beta-cuprous bromide [P6₃mc, #186]
functional: GGA-PBE
average volume per atom: 23.5 Å^3/atom
observed: volume = 23.77 Å³/atom (diffraction)

TiAgAl₂ [P4/mmm, #123]
functional: LAK
average volume per atom: 16.5 Å^3/atom